{"formula": "K₂PtAs₂", "sg": "Cmcm", "case": "(100) facet, 12.6-Å-thick slab", "xc": "r2SCAN+D3(BJ)-ATM", "specific surface energy [J/m^2]": 0.43}
{"formula": "Ni₃Sb₂As₂", "sg": "P2₁/c", "case": "Ag_Ni (8-fold site), sublattice concentration 1/12", "xc": "r²SCAN", "substitutional energy [eV]": 1.63}
{"formula": "Cd₆SSe₄Te", "sg": "C2", "case": "(100) facet, 6.5-Å-thick slab", "xc": "PET-MAD-S 1.6 (machine-learned potential)", "specific surface energy [J/m^2]": 0.40}
{"formula": "H₂V₂O₅", "sg": "C2/m", "case": "(100) facet, 11.9-Å-thick slab", "experiment": "H2V2O5 (C2/m): optical gap 1.2 eV (nanostructure, absorption onset from reflectance)", "xc": "GAM", "theoretical band gap [eV]": 0.00}
{"formula": "CoNiAuAgSn₄", "sg": "Cm", "xc": "r²SCAN", "mean interatomic distance between nickel and its 8 nearest neighbouring atoms [Å]": 2.631, "mean interatomic distance between cobalt and its 8 nearest neighbouring atoms [Å]": 2.614}
{"formula": "HfZr₂Co₃", "sg": "P3̄m1", "xc": "GGA-PBEsol", "remark": "doubtful", "cell volume per atom [Å³/atom]": 15.4}
{"formula": "Li₄UO₅", "sg": "I4/m", "case": "(110) facet, 14.2-Å-thick slab", "xc": "sX-LDA", "theoretical band gap [eV]": 3.68}
{"formula": "Sr₂Pt₄NiGa₃", "sg": "P4̄m2", "xc": "r²SCAN", "DOS near EF (about ±0.4 eV) [states/eV per atom]": 0.541}
{"formula": "KSn2S4", "sg": "Cm", "xc": "r²SCAN", "conduction-band effective mass [m_0]": 0.77}
{"formula": "Cs2PbCl2At2", "sg": "I4/mmm", "case": "(100) surface, 14.1 Å film", "xc": "r²SCAN", "specific surface energy [J/m^2]": 0.15}
{"formula": "MgCu2SiS4", "sg": "Pmn21", "case": "Ga substituting for Cu, 1 in 8", "experiment": "undoped MgCu2SiS4 (Pmn21): band gap 3.2 eV (powder, UV/Vis/NIR diffuse reflectance)", "xc": "r2SCANh", "theoretical largest gap near EF [eV]": 2.375, "theoretical energy of the lowest unoccupied state relative to the highest occupied state [eV]": 2.375}
{"formula": "ordered Hf₀.₆Zr₀.₄N", "sg": "Cm", "xc": "GGA-PBEsol", "unit-cell parameter a [Å]": 5.988, "cell length b [Å]": 3.460, "cell length c [Å]": 14.24}
{"formula": "Ga2Al3N5", "sg": "C2/m", "case": "S substituting for N (site 2 of 3), 1 in 20", "experiment": "Al0.6Ga0.4N (alloy, wurtzite, P63mc): band gap 4.72 eV (film, 295 K, optical transmission)", "xc": "HSE", "theoretical largest gap near EF [eV]": 2.820, "theoretical energy of the lowest unoccupied state relative to the highest occupied state [eV]": 0.000}
{"formula": "Pb₃Sn₂Se₅", "case": "(010) film, roughly 9 Å in thickness, a {100} face of the cubic parent, outermost tin substituted with germanium", "xc": "HSE12+SOC", "theoretical band gap [eV]": 0.47}
{"formula": "Fe₂NiZnN", "sg": "P4/mmm", "case": "Ni_Zn×, 30-atom supercell", "xc": "r²SCAN", "DOS near EF (about ±0.4 eV) [states/eV per atom]": 0.559, "spin polarization P close to the Fermi level [%]": -58.12, "net spin magnetic moment per cell [μB]": 31.98, "maximum spin magnetic moment on a single atom [μB]": 2.555}
{"formula": "TaPt", "sg": "P4/mmm", "case": "(101) facet, 18.4-Å-thick slab", "xc": "r2SCAN+SOC", "work function Φ [eV]": 4.90}
{"formula": "HfPtSi", "sg": "Pnma", "case": "Bi substituting for Si, 1 in 8", "xc": "GGA-PBEsol", "theoretical energy of the lowest unoccupied state relative to the highest occupied state [eV]": 0.000}
{"formula": "Rb₂LiLuCl₆", "sg": "Fm3̄m", "case": "O_Cl, sublattice concentration 1/24", "xc": "r²SCAN", "net spin magnetic moment per cell [μB]": 1, "maximum spin magnetic moment on a single atom [μB]": 0.814}
{"formula": "HfZrAg", "sg": "P4/nmm", "xc": "r²SCAN", "DOS near EF (about ±0.2 eV) [states/eV per atom]": 0.948}
{"formula": "FeCo₇", "sg": "P6̄m2", "case": "(112̄0) facet, 4.9-Å-thick slab", "xc": "HISS", "theoretical band gap [eV]": 0.00}
{"formula": "LiC2HO2", "sg": "P-1", "case": "N substituting for O (site 2 of 2), 1 in 16", "xc": "DD-r2SCANH", "theoretical largest gap near EF [eV]": 6.120, "theoretical energy of the lowest unoccupied state relative to the highest occupied state [eV]": 6.120, "net spin magnetic moment per cell [μB]": 1, "maximum spin magnetic moment on a single atom [μB]": 0.662}
{"formula": "Hf₂Co₂Zn", "sg": "Immm", "xc": "r2SCAN-L", "DOS near EF (about ±0.4 eV) [states/eV per atom]": 0.832}
{"formula": "NaAuSe₂", "sg": "P2₁/c", "case": "Oᵢ×, 32-site supercell, all Δμ = 0 relative to the elemental phases", "xc": "r²SCAN", "formation energy [eV]": -0.78}
{"formula": "LuFeNO", "sg": "P4/mmm", "case": "(110) facet, 6.9-Å-thick slab", "xc": "TM", "DOS near EF (about ±0.2 eV) [states/eV per atom]": 0.532, "spin polarization P close to the Fermi level [%]": -79.08, "maximum spin magnetic moment on a single atom [μB]": 3.456}
{"formula": "MoNi₄", "sg": "I4/m", "case": "(101) facet, 8.9-Å-thick slab", "xc": "AM05", "work function Φ [eV]": 4.28}
{"formula": "TiRhCuSn", "sg": "F4̄3m", "case": "Zr_Ti, sublattice concentration 1/8", "xc": "GGA-PBEsol", "substitutional energy [eV]": -0.27}
{"formula": "Ti2VSi2", "sg": "P4/mbm", "xc": "BLYP", "DOS near EF (about ±0.4 eV) [states/eV per atom]": 0.662}
{"formula": "ScGaO₃", "sg": "R3", "case": "Scᵢ×, 40-site supercell, all Δμ = 0 relative to the elemental phases", "xc": "PET-OMat-S+D3(BJ) (machine-learned potential)", "formation energy [eV]": -0.36}
{"formula": "barium oxide", "case": "(10-10) film, roughly 8 Å in thickness, outermost Ba sites occupied by Pb", "xc": "r²SCAN", "EA [eV]": 2.85}
{"formula": "ZrTiSi4", "sg": "P-1", "xc": "HSEsol", "DOS near EF (about ±0.4 eV) [states/eV per atom]": 0.206}
{"formula": "BaSrRhO₃", "sg": "C2/m", "case": "(100) facet, 6.5-Å-thick slab", "xc": "r2SCAN+D3(BJ)", "work function Φ [eV]": 2.21}
{"formula": "Ta2ZnCl6", "sg": "C2/m", "xc": "rev-vdW-DF2", "ΔEf [eV per atom]": -1.11}